Task: estimate the r2SCAN result for CuCdAlTe3 [C2221].
Answer: calculated electronic band gap 1.34 eV

Task: estimate the HSE06 result for F2 N1 P1 [Cmc21, no. 36].
Answer: calculated electronic band gap 7.45 eV

Task: estimate the HSE06 result for half-Heusler YNiBi.
Answer: calculated electronic band gap 0.31 eV

Task: estimate the HSE06 result for Mg3 S2 Se1 [P-3m1, no. 164].
Answer: calculated electronic band gap 2.95 eV

Q: What does r²SCAN+U give for strontium calcium oxide (SrCa3O4) [C2/m, no. 12]?
A: The calculated electronic band gap is 4.06 eV.

Task: estimate the DD-RSH-CAM with spin-orbit coupling result for strontium bismuth oxide (SrBi2O4) [C2/m, no. 12].
Answer: calculated electronic band gap 4.44 eV

Task: estimate the r²SCANh result for ilmenite-type NaBiO3.
Answer: calculated electronic band gap 2.57 eV
In experiments on it, the optical gap is 2.6 eV (at an unstated temperature).

Q: What does r²SCAN+rVV10 give for orthorhombic InS?
A: The calculated electronic band gap is 1.41 eV.
As measured, it has a band gap of 2.11 eV (orthorhombic, single crystal, 10 K, optical absorption).

Task: estimate the r²SCANh result for HfSnO4 [Cmmm].
Answer: calculated electronic band gap 4.01 eV

Task: estimate the r2SCAN result for tetradymite-type Hf2PTe2 [R-3m].
Answer: calculated electronic band gap 0.00 eV

Q: What does r²SCAN0 give for monoclinic Dy2O3 [C2/m] (remark: 4f levels left out)?
A: The calculated electronic band gap is 6.68 eV.
Experiment gives Dy2O3 (Ia-3) a band gap of 5.0 eV.

Task: estimate the HSE06 result for ferroelectric LiNbO3 [R3c, no. 161].
Answer: calculated electronic band gap 5.03 eV
Experimentally, it has a band gap of 3.76 eV (powder, diffuse reflectance).

Task: estimate the an optimally tuned hybrid result for scandium titanium oxide (Sc2Ti2O7) [Fd-3m, no. 227].
Answer: calculated electronic band gap 4.24 eV

Task: estimate the HSE06 result for copper manganese bromide (CuMnBr4) [I-4, no. 82].
Answer: calculated electronic band gap 1.80 eV

Task: estimate the r²SCAN+rVV10 result for lanthanum mercury telluride (La4HgTe3) [Pm-3m, no. 221].
Answer: calculated electronic band gap 0.00 eV

Task: estimate the HSE06 result for calcium molybdenum oxide (Ca3MoO6) [P21/c, no. 14].
Answer: calculated electronic band gap 3.80 eV

Q: What does r2SCAN give for intermetallic Ti4AgIn [Cmmm, no. 65]?
A: The calculated electronic band gap is 0.00 eV.

Task: estimate the HSE06+D3 result for rubidium sodium telluride (RbNaTe) [P4/nmm, no. 129].
Answer: calculated electronic band gap 3.03 eV

Q: What does HSE06 give for platinum bismuth sulfide (Pt3Bi2S2) [I213, no. 199]?
A: The calculated electronic band gap is 0.00 eV.

Q: What does HSE06 give for Sr2AlSbO6 [Fm-3m]?
A: The calculated electronic band gap is 4.23 eV.

Task: estimate the TASK result for As1 P1 Si1 Zn1 [I212121, no. 24].
Answer: calculated electronic band gap 1.83 eV

Task: estimate the r²SCANh result for mercury cadmium telluride (HgCd4Te5) [R3m, no. 160].
Answer: calculated electronic band gap 1.06 eV
Measurements on HgCd4Te5 (alloy, F-43m) find a band gap of 1.05 eV (300 K, optical transmission).

Task: estimate the HSE06 result for strontium zirconium nitride (SrZrN2) [R-3m, no. 166].
Answer: calculated electronic band gap 1.17 eV

Q: What does an optimally tuned hybrid with spin-orbit coupling give for chalcopyrite CuAlTe2?
A: The calculated electronic band gap is 2.15 eV.
In the lab, it shows a band gap of 2.06 eV.

Task: estimate the r²SCANh result for α-ZrW2O8.
Answer: calculated electronic band gap 5.05 eV
When it is measured, the band gap is 4.0 eV.

Q: What does r2SCAN give for intermetallic PtAg3 [Pm-3m, no. 221]?
A: The calculated electronic band gap is 0.00 eV.

Task: estimate the HSEsol result for Ge3 Te4 [R-3m, no. 166].
Answer: calculated electronic band gap 0.00 eV

Task: estimate the HSE06 result for barium zinc oxide (BaZn2O3) [Cmc21, no. 36].
Answer: calculated electronic band gap 3.53 eV

Task: estimate the r²SCAN+U result for As2 Cu2 Mn1 O8 [P-1, no. 2].
Answer: calculated electronic band gap 1.37 eV

Q: What does r2SCAN give for intermetallic MnPtAl [P63/mmc, no. 194]?
A: The calculated electronic band gap is 0.00 eV.

Q: What does HSE06 give for Al5 As3 S1 Se2 [Pmm2, no. 25]?
A: The calculated electronic band gap is 2.53 eV.

Task: estimate the r2SCAN result for strontium gold oxide (SrAu2O4) [I41/a, no. 88].
Answer: calculated electronic band gap 1.95 eV